Simulation summary

crystal	symmetry	system	method	remark	result	observed
ZnO	P63/mmc	-	DFT-LDA	-	calculated energy band gap 1.0 eV	ZnO (wurtzite, P63mc): band gap = 3.35 eV (300 K, direct)
VTe2	-	sheet, on the lattice of TaTe2	DFT-LDA	-	minimum optical phonon frequency ω<sub>min</sub> at the Γ point (imaginary modes negative) 102.5 cm⁻¹	-
LiLaSn2O6	I-42m	-	HSE06@PBE	-	calculated energy band gap 3.4 eV	-
ordered In<sub>0.5</sub>Ga<sub>0.5</sub>Te	P-6m2	-	PBE+D3	-	formation energy from the elements -0.5 eV atom⁻¹	-
lanthanum gallium oxide (LaGaO<sub>3</sub>)	Imma	[001] axis strained uniaxially by +0.75%	DFT (PBE)	-	calculated energy band gap 3.1 eV	unstrained LaGaO3 (Pnma): band gap = 4.4 eV
Sb<sub>2</sub>S<sub>3</sub>	-	2D sheet	PBE+D3(BJ)	without LO-TO splitting	highest optical phonon frequency at Γ 292 cm⁻¹	-
AuCuCd2Pb2	F222	+3% uniaxial strain along [001]	DFT (PBE)	doubtful	σ<sub>uniaxial</sub> (tensile > 0) 1.160 GPa	-
S	P3<sub>2</sub>21	-	DFT (r2SCAN)	without LO-TO splitting	highest optical phonon frequency at Γ 490 cm⁻¹	S (orthorhombic (rhombic), Fddd): highest zone-centre phonon = 473 cm⁻¹ (polycrystal, 300 K, Raman-active Ag internal mode, Raman scattering)
intermetallic LiAg<sub>2</sub>Al	P4/mmm	P4/mmm atomic arrangement with 67% mixed pairs	PET-MAD-S 1.6 (machine-learned potential)	-	atomic volume 16 Å3/atom	LiAg2Al (Fm-3m): volume = 15.74 Å³/atom (diffraction)
lutetium indium gallium selenide (Lu<sub>2</sub>InGaSe<sub>6</sub>)	P-6m2	3 GPa	DFT (PBEsol)	-	lattice constant a 4.282 angstrom; c-axis lattice parameter 15.88 angstrom; density ρ 6.638 g cm⁻³; average nearest-neighbor distance 2.603 angstrom; d<sub>min</sub>(In–first shell) 2.472 angstrom; maximum distance from In to its first-shell neighbors 2.740 angstrom	-
BaSnO<sub>2</sub>S	P4/mmm	-	PW91	-	density of states at the Fermi level 0.145 states/eV per atom	-
cubic BaTiO<sub>3</sub>	-	-	GW (G0W0 from LDA)	-	calculated direct gap E<sub>g</sub>,dir 3.193 eV	band gap = 3.41 eV (thermal gap from high-temperature equilibrium conductivity (above 600 C), conductivity minimum vs PO2)
GaAlSbBi	Pmm2	-	mBJ	doubtful: the gap is so narrow that the bands may be crossed or inverted	calculated energy band gap 0.1 eV	-
Sn3C2Ge	P3m1	-3.6% biaxial strain in the (0001) plane	DFT (PBE)	-	density of states N(E) averaged over approximately E<sub>F</sub> ± 0.4 eV 0.345 states/eV per atom	-
indium gallium zinc oxide (InGaZnO<sub>4</sub>)	R3m	(0001) biaxial strain, ε = +1.6%	DFT (PBE)	-	atomic volume 12 Å3/atom	-
lanthanum iron silicide (LaFeSi)	I4<sub>1</sub>md	-	DFT (PBE)	-	net magnetic moment μ 0.5 μB/atom	-